DFT results

When ZnSe (F-43m) is measured, the highest zone-centre phonon is 207 cm⁻¹ (zincblende, Raman scattering).
Q: What does DFT-PBEsol give for zinc-blende ZnSe (F-43m) (remark: without LO-TO splitting)?
A: The highest-frequency Γ mode without LO–TO splitting is 209 cm-1.

Q: What does DFT-PBEsol give for HfTaC2 (P4/nmm, no. 129) (2/2 superlattice)?
A: The V/N is 11.5 A^3/atom.

Task: estimate the DFT (LDA) result for Ti2RuAl (P4/mmm, no. 123).
Answer: ΔE_f -0.52 eV per atom

Task: estimate the DFT-PBEsol result for IrAg (P-6m2, no. 187).
Answer: mass density 16.37 g/cm³, mean distance to the closest neighbouring atom 2.718 Å, cell parameter a 2.718 Å, unit-cell edge length c 4.759 Å and ⟨d_NN⟩ (Ag site, 12-fold coordination) 2.784 Å

Experiment gives AuCu3 (Pm-3m) a C11 of 187 GPa (L1_2, single crystal, 298 K) and a C12 of 138.3 GPa (fcc, single crystal, ordered). Experiment gives AuCu3 (fcc, Fm-3m) a Young's modulus of 114.74 GPa (polycrystal).
Q: What does DFT-PBEsol give for auricupride (AuCu3)?
A: The DOS near E_F (about ±0.2 eV) is 0.256 states/eV per atom, the Fermi velocity averaged over the Fermi surface is 8.678 10⁵ m/s, the polycrystalline shear modulus in the Voigt-Reuss-Hill approximation is 55.92 GPa, the Young's modulus E in the Hill approximation is 151.2 GPa, the C11 is 213.5 GPa and the C12 is 147.9 GPa.

Measurements on AlSb (F-43m) find a volume of 28.86 Å³/atom (diffraction).
Task: estimate the DFT-PBE result for AlSb.
Answer: V/N 30.4 A^3/atom

Task: estimate the DFT-PBEsol result for TaRuSb (F-43m).
Answer: V/N 19.1 A^3/atom

Task: estimate the DFT-PBEsol result for PtRu3 (Pmmm, no. 47).
Answer: λ_ep 0.573 and mean free path of electrons at 300 K 5.005 nm

In experiments on unstrained PbSe (halite, Fm-3m), the band gap is 0.26 eV (298 K).
Task: estimate the DFT (LDA) result for rock-salt PbSe (Fm-3m) (-2.4% biaxial strain in the (001) plane, other dimensions held).
Answer: calculated energy band gap 0.00 eV

Q: What does DFT-PBEsol give for C15 LaNi2 (Fd-3m)?
A: The Poisson's ratio (Hill) is 0.367, the longitudinal acoustic velocity (polycrystalline average) is 4.248 km/s, the aggregate shear-wave velocity V_S is 1.946 km/s and the Debye temperature (elastic) is 260.4 K.

Measurements on Sc (P63/mmc) find a volume of 25.00 Å³/atom (diffraction).
Task: estimate the DFT-r2SCAN result for hcp Sc.
Answer: V/N 24.9 A^3/atom

When unstrained NbAl3 (tI8 (Al3Ti type), I4/mmm) is measured, the band gap is 0 eV (a metal, no gap).
Task: estimate the WC result for D022 NbAl3 (under uniaxial strain of -2% in the [110] direction).
Answer: calculated energy band gap 0.00 eV